Computed values

We ran MACE-MPA-0 (machine-learned potential) on GeLi₂Te₃ [Cm, monoclinic] (Imm2-ordered) and found that its volume is 30.9 Å³ per atom. We ran MACE-MPA-0 (machine-learned potential) on Co₄Cu₃ [I4/mmm, tetragonal] (uniaxial strain ∥ [100]: -3%) and found that its volume is 11.3 Å³ per atom. When Ag₃OPTe₃ [Cm, monoclinic] is calculated with HSE06, the volume is 27.7 Å³ per atom. When C₃V₂Zr₂ [R3m, rhombohedral] is calculated with PET-OMAD-S (machine-learned potential), the bulk modulus is 183 GPa. We ran r²SCAN on Ga₅InP₆ [Pmm2, orthorhombic] (remark: doubtful: it includes the strain energy of another functional's geometry) and found that its energy of formation is -0.47 eV per atom. We ran LAK on Au₂K₂Te₄Zr [C222, orthorhombic] and found that its median energy of the optical transitions is 3.406 eV. When Ca3Ni8In [R3m] (at 5 GPa) is calculated with PET-OMat-S (machine-learned potential), the volume is 14.3 Å³ per atom. We ran HSE06 on La3Ni2C6 [I4/mmm] and found that its volume is 15.0 Å³ per atom. When Br₃FH₂Sc₂ [P3m1, trigonal] is calculated with LDA (VWN), the computed smallest direct gap is 2.895 eV. We ran MACE-MPA-0 (machine-learned potential) on Al₂EuPt [Cmcm, orthorhombic] and found that its shear modulus (Hill average) is 38.93 GPa, its Young's modulus (Hill average) is 99.20 GPa, its Poisson's ratio (Hill average) is 0.274, its longitudinal speed of sound in a polycrystal is 3.929 km/s, its transverse speed of sound in a polycrystal is 2.192 km/s and its elastic Debye temperature is 265.3 K. When Fe₆Ga₂N [P4/mmm, tetragonal] is calculated with r²SCAN, the net moment is 1.65 μB per atom. We ran PBEsol+D3 on CSe₂ [P4₂/mnm, tetragonal] (remark: doubtful) and found that its mean electron mass is 0.76 electron masses. When Co₂MoY₂ [Immm, orthorhombic] is calculated with PET-OMat-S (machine-learned potential), the shear modulus (Hill average) is 35.59 GPa, the Young's modulus (Hill average) is 95.78 GPa, the Poisson's ratio (Hill average) is 0.345, the longitudinal speed of sound in a polycrystal is 4.666 km/s, the transverse speed of sound in a polycrystal is 2.267 km/s and the elastic Debye temperature is 285.3 K. We ran PBEsol on MgCd3SeTe3 [P3m1] and found that its lattice constant a is 4.510 Å, its lattice constant c is 14.74 Å, its density is 5.263 g/cm³ and its mean distance to the nearest neighbour is 2.738 Å. We ran PBEsol on As₂Ga₂In₅P₅ [Imm2, orthorhombic] and found that its energy of formation is -0.23 eV per atom. When BaCuLaS₂Te [Cmcm, orthorhombic] is calculated with PET-OMAD-S (machine-learned potential), the volume is 28.8 Å³ per atom. We ran GW (G0W0 from PBEsol) on MoSi2-type AlCr₂ and found that its density of states within about 0.2 eV of the Fermi level is 0.843 states/eV per atom and its mean Fermi velocity is 2.699 10⁵ m/s. We ran PET-OMat-S (machine-learned potential) on Al₃In₂P₄Sb [Imm2, orthorhombic] (remark: without LO-TO splitting) and found that its top optical phonon is 423 cm⁻¹. We ran PBEsol on Fe₆Mg₂Pb₃Sn [Imm2, orthorhombic] (under 9 GPa) and found that its density of states within about 0.4 eV of the Fermi level is 0.706 states/eV per atom, its spin polarisation near the Fermi level is -41.48 % and its largest spin moment on one atom is 1.873 μB. When Pb2H3Cl [P-3m1] is calculated with RPA@r²SCAN, the energy of formation is 0.05 eV per atom. We ran MACE-MPA-0 (machine-learned potential) on CrTa₇ [Pmmm, orthorhombic] and found that its lowest optical phonon at the zone centre (negative if imaginary) is 68.95 cm⁻¹. When MoSe₂Te₂Zr [P3̄m1, trigonal] (lattice fixed to that of HfZrSe₂Te₂) is calculated with r²SCAN+rVV10, the density of states within about 0.4 eV of the Fermi level is 0.639 states/eV per atom. Experimentally, unstrained GaSe (P63mc) has a volume of 24.41 Å³/atom (diffraction). We ran rev-vdW-DF2 on delta-GaSe (uniaxial strain ∥ [11̄00]: +1.2%) and found that its volume is 25.1 Å³ per atom. We ran PBEsol on CuGeS₃Y [P2₁/m, monoclinic] and found that its energy of formation is -1.03 eV per atom. We ran optB88-vdW+U on Cd₂FeHgTe₄ [Pmm2, orthorhombic] and found that its net moment is 0.00 μB per atom. We ran r²SCAN on CoFe₄Pt₃ [C2/m, monoclinic] and found that its volume is 13.4 Å³ per atom. We ran MACE-MPA-0 (machine-learned potential) on L10 NiPt [P4/mmm] and found that its volume is 13.4 Å³ per atom. We ran r²SCAN on Ge4SSe2Te [I-42m] and found that its density of states within about 0.2 eV of the Fermi level is 0.406 states/eV per atom. As measured, Co2FeGa (Fm-3m) at ambient pressure has a saturation moment per atom of 1.26 μB. We ran LDA on Co₂FeGa [Fm3̄m, cubic] (under 3 GPa) and found that its net moment is 1.21 μB per atom. When CrF₆Hf [R3̄, rhombohedral] is calculated with vdW-DF-cx, the net moment is 0.50 μB per atom. When CrCu₂Ni₅ [I4/mmm, tetragonal] is calculated with WC, the net moment is 0.19 μB per atom. When Al₃Ti₅ [Cmmm, orthorhombic] is calculated with HISS+SOC, the density of states within about 0.2 eV of the Fermi level is 0.608 states/eV per atom.